Computed values

crystal  space group  case  theory  remark  result  expt.
Gd₂Fe₂I  P6̄m2, hexagonal  -  r2SCAN  the magnetic order is undecided  total magnetic moment per atom 2.29 Bohr magnetons per atom  -
YSI  R3̄m, rhombohedral  (0001)-oriented surface  r2SCAN+rVV10  -  semi-local DFT ionization potential (IP) 6.18 eV; electron affinity (semilocal DFT) 3.51 eV  -
HF + CF₃COOH (T = 230 °C, p = 1000 Pa)  -  -  B3LYP-D3(BJ) saddle energies with OrbMol vibrations in Eyring rates  the pressure is the additive's, beside 1,000 Pa of HF  fractional contribution of the additive to the nitride etch rate 0.89; decimal logarithm of the rate of nitride etching in nm per minute -2.07; log10 of the nitride selectivity 4.06  -
NdIr₃B₂  P6/mmm, hexagonal  interstitial hydrogen  PBEsol  4f moments left out  binding energy of a single interstitial H atom -0.46 eV; ΔV_rel(H_i) 3.0 Å3; H-induced change in net cell magnetic moment (one atom added) 0.00 μB  -
Na₂EuO₂  P3̄m1, trigonal  -  r2SCAN  -  mass per unit volume 5.13 g/cm^3; formation energy ΔEcp relative to the most competing phases 129 meV atom⁻¹; atomisation energy per atom 3.97 eV per atom; density of states at the Fermi level 0.30 per eV per atom  -
SrNdAlO₄  I4mm, tetragonal  -  r2SCAN  -  ΔEf -3.44 eV per atom  -
AgPb₃Se₄  I4/mcm, tetragonal  -  r2SCAN+rVV10  -  V/N 27.2 Å3/atom  -
Ni3Zn/Co/Ni(111) at +2% strain, 300 °C  -  -  RPBE  -  lowest exchange energy Eex with the second layer 0.18 eV; energy change upon adsorption of CO -1.45 eV  -
layer of Ga₂₅In₁₁N₃₆ 30 nm thick containing barium impurities  -  -  VASP (HSE06 on PBE+U geometries)  -  trap level above the valence band edge 1.118 eV; energy barrier for electron capture 0.180 eV; log₁₀ of the Shockley-Read-Hall (SRH) carrier lifetime -7.81 s; log₁₀ of the internal quantum efficiency at a current density of 10 A/cm² 0.732 %  -
BaAu  P6̄m2, hexagonal  (112̄0)-oriented surface  PBE  -  work function 2.57 eV  -
ScThAsTe₂  Cmcm, orthorhombic  -  r2SCAN  -  total magnetic moment per atom 0.00 Bohr magnetons per atom  -
Ca2NiCu  Fm-3m  -  r2SCAN  -  mass per unit volume 4.05 g/cm^3; formation energy ΔEcp relative to the most competing phases 174 meV atom⁻¹; atomisation energy per atom 3.12 eV per atom; density of states at the Fermi level 0.61 per eV per atom  -
SrTiO3  Cmcm  -  HSE06  -  theoretical bandgap 3.10 eV  SrTiO3 (perovskite, Pm-3m): band gap 3.3 eV
Ba₂BiInO₆  R3̄, rhombohedral  -  G₀W₀@r2SCAN  -  theoretical minimum direct gap minus fundamental gap from G0W0, excluding exciton binding 0.08 eV  -
Tl3AsO4  P63  -  r2SCAN  -  mass per unit volume 7.26 g/cm^3; atomisation energy per atom 3.75 eV per atom  -
PbHfSe3  Pnma  -  HSE06  -  theoretical Eg (direct) 1.57 eV  -
beta-SrCN₂  -  -  r2SCAN+rVV10  -  V/N 17.0 Å3/atom  volume 17.12 Å³/atom (293 K, diffraction)
K₃W₂Rh₄As₆  I4/mmm, tetragonal  -  a learned potential, on a structure that the potential relaxed and DFT didn't  -  MLIP-relaxed volume (no DFT relaxation) 21.11 Å3/atom; ΔEf with both energy and relaxation from an ML potential instead of DFT -0.449 eV per atom; ΔE_MLIP vs. competing phases (MLIP-relaxed, not DFT-relaxed) 62 meV atom⁻¹  -
TlTeF₅  Pbcm, orthorhombic  -  r2SCAN  -  STH binding energy 1.33 eV; hole polaron level depth (ε_pol − E_VBM) 2.90 eV  -
Sr3BN3  P4/mmm  -  r2SCAN  -  V/N 17.5 Å3/atom  -
CsAg₃MgTe₃  Pmm2, orthorhombic  (001)-oriented surface  r2SCAN+rVV10  may be polar  E_surf 0.48 J/m^2  -
Ca₂YO₂(PO₄)  Cmc2₁, orthorhombic  -  r2SCAN  -  STH binding energy 0.79 eV; hole polaron level depth (ε_pol − E_VBM) 2.23 eV  -
Na₃AlH₆  P2₁/c, monoclinic  -  PET-MAD corrected by r2SCAN, by classical dynamics  an upper limit  log₁₀ of the hydrogen self-diffusion coefficient (or its upper limit) from molecular dynamics with a DFT-corrected interatomic potential at 600 K with 2% of H sites vacant -6.27 cm²/s; logarithm of the hydrogen ion conductivity (or its upper limit) at 600 K with 2% vacancies on the hydrogen sublattice -1.06 log₁₀ of S/cm  -
ThOS  P4/nmm  (001) surface  r2SCAN+rVV10  -  ionization energy calculated with the slab's functional 6.56 eV; E_vac − E_CBM with the slab's XC functional 5.10 eV  -